First-principles data

SiGe (P3m1) by r2SCAN → volume 21.3 Å³ per atom
TiAl3C3 (P63/mmc), ε_biax = -1% in the (0001) plane by MACE-MPA-0 (machine-learned potential) → volume 10.9 Å³ per atom
YPt2InP (P4/nmm) by PET-OMAD-S (machine-learned potential) → volume 19.1 Å³ per atom
LuScTa2Se8 (Cm), ε_biax = +1.5% in the (010) plane by MACE-MPA-0+D3(BJ) (machine-learned potential) → volume 25.8 Å³ per atom
RhCo (R-3m), -1% uniaxial deformation along [1-100] by CHGNet 0.3.0 (machine-learned potential) → volume 12.7 Å³ per atom
hafnium silicate (HfSiO4) (P-3m1) by PBE → volume 22.7 Å³ per atom [expt.: HfSiO4 (I41/amd): volume = 10.73 Å³/atom (diffraction)]
BeCd4Se2Te3 (Cm), +1% uniaxial deformation along [001] by PET-OMAD-S+D3(BJ) (machine-learned potential) → volume 28.0 Å³ per atom
PbGe7 (P3m1) by PBE → volume 26.1 Å³ per atom
SnPb2S3 (Immm), ε_biax = +1.5% in the (001) plane by PBEsol → volume 25.5 Å³ per atom
ScYAl2O6 (P-3m1) by PBE → volume 11.3 Å³ per atom
In4AsN3 (P-43m), -0.75% uniaxial strain along [001] by LDA → volume 17.9 Å³ per atom
Sn2GeAs4 (P21/m) by r2SCAN → volume 30.7 Å³ per atom
SnSiO4 (C2), +1% biaxial strain in the (010) plane by LDA → volume 17.5 Å³ per atom
CdGe2Br6 (P-3m1) by optB88-vdW → volume 29.9 Å³ per atom
beta-mercury sulfide by Stillinger-Weber (force field) → volume 25.1 Å³ per atom [expt.: volume = 25.05 Å³/atom (diffraction)]
Ba3Co4Sn4 (I-43m) by PBE → volume 24.0 Å³ per atom
InGaNAs (P3m1) by MACE-MPA-0 (machine-learned potential) → volume 19.5 Å³ per atom
Ge5SSeTe3 (I4mm) by LDA → volume 24.0 Å³ per atom
ZrPt6Si6 (P6/mmm), at 10 GPa by CHGNet 0.3.0 (machine-learned potential) → volume 15.0 Å³ per atom
TaMo3N4 (C2/m) by PBEsol → volume 10.0 Å³ per atom
TaW2MoN4 (P-3m1), ε_biax = -0.8% in the (0001) plane by r2SCAN → volume 10.1 Å³ per atom
MgZnHfSnO6 (R3), +2.4% uniaxial deformation along [0001] by PBEsol → volume 11.4 Å³ per atom
GaAlN2 (Pmn21) by PET-OMat-S (machine-learned potential) → volume 11.2 Å³ per atom
Mg2ZnO3 (Immm) by rigid-ion Morse (force field) → volume 9.4 Å³ per atom